HSE12+SOC run on monoclinic BiHfO6Sr2 (space group P21/c) (remark: doubtful: a missing or small moment may come from starting with too little spin, or none) finished: calculated band gap = 0.0 eV
HSE06 run on cubic AuIn3 (space group Fm-3m) finished: calculated band gap = 0.0 eV
r2SCAN run on Rb2AgVSe4 (space group Fddd), (100) surface, 7.4 Å film (remark: doubtful: the gap is so narrow that the bands may be crossed or inverted) finished: calculated band gap = 0.0 eV
HSEsol run on Ir2RhAl8, (001) film, about 11 Å thick (on the ordered crystal's own axes) finished: calculated band gap = 0.0 eV
r2SCAN run on Cd2Se3Zn, slab model of the (110) surface, thickness ≈ 8 Å, indexed as {21-30} in the underlying hexagonal cell, Te substituted for the outermost Se finished: calculated band gap = 2.1 eV
r2SCAN run on (11-20)-oriented trigonal Cl6MnRbV surface (space group P312), 12.6 Å slab finished: calculated band gap = 0.6 eV
HSE06 run on (010)-oriented orthorhombic Ir2Sb2TaY surface (space group Pmn21), 9.0 Å slab finished: calculated band gap = 0.3 eV
r2SCANh run on Cs3RbAu2P2 (space group Pm) finished: calculated band gap = 1.4 eV
BLYP run on perovskite InLaO3 finished: calculated band gap = 2.9 eV
HSE06 run on (010)-oriented monoclinic AsCaZn surface (space group C2/m), 4.2 Å slab finished: calculated band gap = 0.7 eV
LDA run on Sc2PtPd (space group Fm-3m), (110) surface, 13.8 Å film finished: calculated band gap = 0.0 eV
MVS run on monoclinic CoGaZr2 (space group P21/m) finished: calculated band gap = 0.0 eV
HSE06 run on LiTaRuSi (space group F-43m), (110) surface, 10.6 Å film finished: calculated band gap = 0.0 eV
r2SCAN run on Ni5V, slab model of the (110) surface, thickness ≈ 9 Å, indexed as {311} in the underlying cubic cell, Cu substituted for the outermost Ni finished: calculated band gap = 0.0 eV
GAM run on (001)-oriented orthorhombic Cu6FePd5 surface (space group Immm), 17.2 Å slab finished: calculated band gap = 0.0 eV
HSE06 run on MgZn6Ga2 (space group Immm), (010) surface, 11.1 Å film finished: calculated band gap = 0.0 eV
HISS+SOC run on (110)-oriented monoclinic I2Pb3S2 surface (space group C2/m), 12.3 Å slab finished: calculated band gap = 2.3 eV
HSE06 run on (001)-oriented monoclinic IrPdSr4 surface (space group C2/c), 9.6 Å slab finished: calculated band gap = 0.0 eV
GW (G0W0@PBEsol) run on vacancy-ordered double perovskite Cl6Rb2Sn finished: calculated band gap = 5.0 eV; vs experiment: optical gap = 4.42 eV (powder, diffuse reflectance)
HISS+SOC run on monoclinic ordered W0.8Mo0.2S1.2Te0.8 (space group Cm), freestanding sheet, 1L finished: calculated band gap = 1.6 eV
HSE06 run on (11-20)-oriented rhombohedral MgPbS2 surface (space group R-3m), 5.8 Å slab finished: calculated band gap = 1.0 eV
HISS run on (010)-oriented monoclinic ordered Sc0.5Ga0.25Al0.25N surface (space group C2/m), 6.1 Å slab finished: calculated band gap = 3.1 eV
PBEsol+D3(BJ) run on (100)-oriented tetragonal CaCu2GeS4 surface (space group I-42m), 14.5 Å slab finished: calculated band gap = 1.2 eV
HSE06 run on (100)-oriented monoclinic ordered AlP0.6As0.4 surface (space group C2), 4.4 Å slab finished: calculated band gap = 0.0 eV